First-principles data

With HSEsol, we obtain for Cd3In (Pm-3m) an average volume per atom of 22.0 Å³ per atom.
With DFT (LDA), we obtain for RbKCl2 (Fm-3m) an average volume per atom of 25.7 Å³ per atom.
Calculations on intermetallic Ti₂Co (I4/mmm) with N12 yield an average volume per atom of 13.8 Å³ per atom. In experiments on Ti2Co (Fd-3m), the volume is 12.70 Å³/atom (diffraction).
With HSE06+D3(BJ), we obtain for IO₂F (iodyl fluoride) (Cc) (remark: doubtful: it relaxed to a cell whose proportions differ from the given one's by over 8%) an average volume per atom of 15.6 Å³ per atom.
With MACE-MPA-0 (machine-learned potential), we obtain for monoclinic silver(I) carbonate (pressure: 5 GPa) an average volume per atom of 12.5 Å³ per atom. Experimentally, Ag2CO3 (P21/m) at ambient pressure has a volume of 12.57 Å³/atom (diffraction).
With r2SCAN+rVV10, we obtain for CsLaS₂ (cesium lanthanum sulfide) (R3m) an average volume per atom of 32.3 Å³ per atom.
Calculations on CdHg3Te4 (Amm2) with hybrid DFT (HSE06) yield an average volume per atom of 37.2 Å³ per atom.
Calculations on intermetallic PtRhCu₆ (P4/mmm) with DFT (r2SCAN) yield an average volume per atom of 12.3 Å³ per atom.
Calculations on K₃ZnF₆ (potassium zinc fluoride) (P-1) with SOGGA yield an average volume per atom of 16.4 Å³ per atom.
Calculations on intermetallic IrCu₈ (I4/mmm) (ε_[110] = +1.5%, uniaxial) with hybrid DFT (HSE06) yield an average volume per atom of 12.2 Å³ per atom.
Calculations on intermetallic Ti₃RuAl₃Sn₂ (P-62m) with DFT (PBEsol) yield an average volume per atom of 17.5 Å³ per atom.
Calculations on ordered K₀.₅Na₀.₅Se₃At (R3) with PET-MAD-S 1.6 (machine-learned potential) yield an average volume per atom of 40.0 Å³ per atom.